DFT results

With LDA, we obtain for IrZnCuGa (F-43m) a volume of 12.9 Å³ per atom.
Calculations on CsAlSe3 (Cc, no. 9) ((001) biaxial strain, ε = -0.8%) with PET-OMAD-S (machine-learned potential) yield a volume of 31.8 Å³ per atom.
With SG4, we obtain for stannite Cu2ZnGeS4 (I-42m) a volume of 18.1 Å³ per atom.
Calculations on SnGeCO6 (P312) with PBEsol yield a volume of 9.0 Å³ per atom.
With r2SCAN+rVV10, we obtain for SnS (Cmc21, no. 36) (at 1 GPa) a volume of 23.9 Å³ per atom. Measurements on SnS (Pnma) at ambient pressure find a volume of 24.54 Å³/atom (diffraction).
Calculations on Rb2CdZnAs2 (P-6m2) with PBEsol yield a volume of 30.0 Å³ per atom.
Calculations on Cd2GeO4 (C2/m, no. 12) with r2SCAN yield a volume of 11.7 Å³ per atom. In the lab, Cd2GeO4 (Pnma) shows a volume of 13.54 Å³/atom (diffraction).
Calculations on Zr3TiAg2Cu2 (I4mm, no. 107) with r2SCAN yield a volume of 17.9 Å³ per atom.
Calculations on TiPtZn (P4mm, no. 99) with PBEsol yield a volume of 14.6 Å³ per atom.
With HSE06, we obtain for CaNi4O8 (R-3m, no. 166) a volume of 11.9 Å³ per atom.
With PBEsol, we obtain for MgCd2Zn3Se6 (Pmm2, no. 25) a volume of 24.8 Å³ per atom.
Calculations on BeCdSe2 (Cm, no. 8) (at 1 GPa) with LDA+U yield a volume of 21.0 Å³ per atom.
Calculations on TiCoSi (P4/nmm) with LDA yield a volume of 12.6 Å³ per atom.
With r2SCAN, we obtain for La2PtCu (Amm2) (-1.2% biaxial strain in the (100) plane) a volume of 25.1 Å³ per atom.
With optB88-vdW, we obtain for YNbN2 (P63/mmc) a volume of 12.4 Å³ per atom.
With HSE03, we obtain for B2 CoAl ((111) biaxial strain, ε = +1%) a volume of 11.3 Å³ per atom.